Computed values

| Formula | Space group | System | observed | Theory | Result |
|---|---|---|---|---|---|
| LaYTa2O8 | C2 | - | - | GGA-PBE | m$_{e}$* 1.28 m₀ |
| 12R-PbI$_{2}$ | - | 2D sheet, 2L | PbI2 (P63mc): optical gap 2.58 eV (nanostructure, 3 layers, 3 nm, 4 K, exciton photoluminescence peak wavelength) | DFT-LDA | computed lowest direct bandgap 2.322 eV |
| PbCO$_{3}$ | - | (010)-cut slab, thickness of about 8 Å, with substitution of the outermost O by Se | - | PW91 | computed lowest direct bandgap 1.727 eV |
| ferroelectric orthorhombic ZrO$_{2}$(100) | - | d$_{slab}$ = 10.5 Å | ZrO2 (phase not stated): electron affinity 2.5 eV | r2SCAN0 | electron affinity χ 2.90 eV |
| orthorhombic Sn$_{2}$GeSiO$_{8}$ | Cmm2 | neutral oxygen vacancy defect (site 3 of 4), vs. pure elements, 24 atoms/cell | - | MACE-MPA-0 (machine-learned potential) | formation energy E$_{f}$ 3.90 eV |
| beta-Ge$_{3}$N$_{4}$(0001) | P6$_{3}$/m | d$_{slab}$ = 4.6 Å | - | GGA-PBE | electron affinity χ 5.67 eV |
| hexagonal Na$_{3}$LiS$_{4}$(11$\bar{2}$0) | P$\bar{6}$m2 | d$_{slab}$ = 4.3 Å | - | GGA-PBEsol | VBM depth below vacuum 3.88 eV |
| α-MoSi$_{2}$(001) | - | d$_{slab}$ = 7.9 Å | MoSi2 (I4/mmm): work function 4.73 eV | WC | workfunction 4.48 eV |